InAl5PAs5 [Cm]
functional: GFN1-xTB (tight binding)
Hill shear modulus: 24.50 GPa
modulus of elasticity (Hill average): 65.36 GPa
Hill-averaged Poisson ratio: 0.334
Vickers hardness (empirical model): 3.699 GPa
isotropic aggregate V_P: 4.911 km/s
shear sound speed (polycrystalline): 2.452 km/s

LaRh2Pt3 [Cmmm]
functional: SevenNet-0 (machine-learned potential)
Hill shear modulus: 53.46 GPa
modulus of elasticity (Hill average): 144.7 GPa
Hill-averaged Poisson ratio: 0.353
isotropic aggregate V_P: 4.116 km/s
shear sound speed (polycrystalline): 1.962 km/s
elastic-constant Debye temperature T_D: 248.2 K

rock-salt lead(II) selenide
functional: HISS
Hill shear modulus: 32.03 GPa
modulus of elasticity (Hill average): 80.29 GPa
C11: 133.8 GPa
C12: 14.41 GPa
C44: 20.54 GPa
Hill-averaged Poisson ratio: 0.253
experiment: shear modulus = 25.4 GPa, Young's modulus = 65.2 GPa (300 K, ultrasonic pulse-echo), C11 = 124 GPa (300 K), C12 = 19.3 GPa (300 K), C44 = 15.9 GPa (300 K), Poisson's ratio = 0.29 (300 K, ultrasonic pulse-echo)

V5Rh4Pd [P4/mmm]
functional: DFT-HSE06
Hill shear modulus: 95.68 GPa
modulus of elasticity (Hill average): 255.2 GPa
C11: 446.2 GPa
C12: 146.0 GPa
C13: 175.5 GPa
C33: 410.2 GPa